First-principles data

hexagonal Ta$_2$VN$_3$ (P-6) was studied in PET-OMat-S (machine-learned potential) (remark: without LO-TO splitting), where its highest zone-center phonon frequency equals 659 cm-1. Within SevenNet-l3i5+D3(BJ) (machine-learned potential), tetragonal AgSbO$_2$ (P4mm) (remark: without LO-TO splitting) is found to have a highest zone-center phonon frequency of 531 cm-1. Within Stillinger-Weber (force field), trigonal HgCdSe$_2$ (P3m1) (sheared by +4.5% between the [1-100] and [0001] axes) (remark: without LO-TO splitting) is found to have a highest zone-center phonon frequency of 250 cm-1. Within DFT (PBEsol), trigonal HgZnSe$_2$ (P3m1) (remark: without LO-TO splitting) is found to have a highest zone-center phonon frequency of 209 cm-1. Within DFT (r2SCAN), MgGeTi2O6 (#146) (remark: without LO-TO splitting) is found to have a highest zone-center phonon frequency of 737 cm-1. Within DFT (PBE), orthorhombic TaMo (Cmmm) (remark: without LO-TO splitting) is found to have a highest zone-center phonon frequency of 214 cm-1. Within DFT (PBEsol), orthorhombic TiNbSi$_2$ (Immm) (remark: without LO-TO splitting) is found to have a highest zone-center phonon frequency of 390 cm-1. An ultrathin sheet of Zn$_2$NBr was studied in DFT (LDA) (remark: without LO-TO splitting), where its highest zone-center phonon frequency equals 643 cm-1. antifluorite lithium oxide ((110)-plane biaxial strain: +3.6%, cell clamped out of plane) was studied in WC (remark: without LO-TO splitting), where its highest zone-center phonon frequency equals 503 cm-1. Measurements on unstrained Li2O (antifluorite, Fm-3m) find a highest zone-centre phonon of 520 cm⁻¹ (powder, Raman spectroscopy). WTiO4 (Cmmm) was studied in MACE-MPA-0 (machine-learned potential) (remark: doubtful: it relaxed to a cell whose proportions differ from the given one's by over 8%; without LO-TO splitting), where its highest zone-center phonon frequency equals 667 cm-1. Within DFT (PBEsol), orthorhombic GeSiO$_4$ (Cmmm) (remark: without LO-TO splitting) is found to have a highest zone-center phonon frequency of 879 cm-1. cubic manganese telluride (MnTe) (Fm-3m) was studied in DFT (r2SCAN) (remark: not the ground state; without LO-TO splitting), where its highest zone-center phonon frequency equals 116 cm-1. When MnTe (F-43m) is measured, the highest zone-centre phonon is 190 cm⁻¹ (film, 17 K, Raman scattering). An ultrathin sheet of tungsten disulfide (WS$_2$) was studied in rev-vdW-DF2 (remark: without LO-TO splitting), where its highest zone-center phonon frequency equals 432 cm-1. trigonal AlBN$_2$ (P3m1) ((0001) plane strained biaxially by -3%) was studied in PET-OMAD-S (machine-learned potential) (remark: without LO-TO splitting), where its highest zone-center phonon frequency equals 1172 cm-1. Within SevenNet-l3i5 (machine-learned potential), rhombohedral Ag$_2$TaNbO$_6$ (R-3) (remark: without LO-TO splitting) is found to have a highest zone-center phonon frequency of 867 cm-1. trigonal platinum disulfide (PtS$_2$) (P-3m1) was studied in GFN1-xTB (tight binding) (remark: without LO-TO splitting), where its highest zone-center phonon frequency equals 255 cm-1. In the lab, PtS2 (P-3m1) shows a highest zone-centre phonon of 343 cm⁻¹ (film, Raman). Within DFT (r2SCAN), cubic lithium bismuthide (remark: without LO-TO splitting) is found to have a highest zone-center phonon frequency of 313 cm-1. Within PET-MAD-S 1.6+D3(BJ) (machine-learned potential), an ultrathin sheet of HfSTe (+2.25% in-plane biaxial strain) (remark: without LO-TO splitting) is found to have a highest zone-center phonon frequency of 292 cm-1. orthorhombic Hf$_3$Pd$_2$Si$_3$ (Cmcm) was studied in SevenNet-0 (machine-learned potential) (remark: without LO-TO splitting), where its highest zone-center phonon frequency equals 438 cm-1. Within DFT (PBEsol), tetragonal In$_2$AlAs$_3$ (I-4m2) (in the unit cell of In$_2$AlP$_3$) (remark: without LO-TO splitting) is found to have a highest zone-center phonon frequency of 386 cm-1. Within Tersoff (force field), an ultrathin sheet of boron nitride (BN) (+2.4% uniaxial strain along the shortest lattice vector) (remark: without LO-TO splitting) is found to have a highest zone-center phonon frequency of 1645 cm-1. Within PW91, a sheet of AlBCO (remark: without LO-TO splitting) is found to have a highest zone-center phonon frequency of 995 cm-1. tetragonal InAlSb$_2$ (P-4m2) was studied in PBE+D3(BJ) (remark: without LO-TO splitting), where its highest zone-center phonon frequency equals 313 cm-1. tetragonal Sr$_6$GeN$_2$S (P4/mmm) was studied in PET-MAD-S 1.6 (machine-learned potential) (remark: without LO-TO splitting), where its highest zone-center phonon frequency equals 456 cm-1. ceria (CeO$_2$) (+4.5% [111] uniaxial strain, lateral dimensions fixed) was studied in DFT (PBE) (remark: without LO-TO splitting), where its highest zone-center phonon frequency equals 392 cm-1. As measured, unstrained CeO2 (cubic fluorite, Fm-3m) has a highest zone-centre phonon of 464 cm⁻¹ (ceramic, 300 K, Raman scattering). NbW (Cmmm) was studied in PET-MAD-S 1.6 (machine-learned potential) (remark: without LO-TO splitting), where its highest zone-center phonon frequency equals 198 cm-1. trigonal HgZn$_2$SeTe$_2$ (P3m1) ((10-10) plane strained biaxially by +3%) was studied in PET-OMAD-S (machine-learned potential) (remark: without LO-TO splitting), where its highest zone-center phonon frequency equals 197 cm-1. Within revPBE+D3(BJ), α′-Ag$_3$In ((110) plane strained biaxially by +1.5%) (remark: without LO-TO splitting) is found to have a highest zone-center phonon frequency of 174 cm-1. Within DFT (PBE), orthorhombic SiSn (Fmmm) (remark: without LO-TO splitting) is found to have a highest zone-center phonon frequency of 399 cm-1. vacancy-ordered double perovskite cesium tellurium chloride ((001) plane strained biaxially by +2%) was studied in DFT (r2SCAN) (remark: without LO-TO splitting), where its highest zone-center phonon frequency equals 278 cm-1. When unstrained Cs2TeCl6 (Fm-3m) is measured, the highest zone-centre phonon is 289 cm⁻¹ (single crystal, Raman). Within PET-MAD-S 1.6 (machine-learned potential), rutile-type ZrO2 (P42/mnm) (remark: without LO-TO splitting) is found to have a highest zone-center phonon frequency of 775 cm-1. As measured, ZrO2 (monoclinic, P21/c) has a highest zone-centre phonon of 757 cm⁻¹ (highest Raman-active mode, Raman spectroscopy). Within DFT (PBEsol), tetragonal silver(II) oxide (AgO) (P4$_2$/mmc) (remark: without LO-TO splitting) is found to have a highest zone-center phonon frequency of 477 cm-1.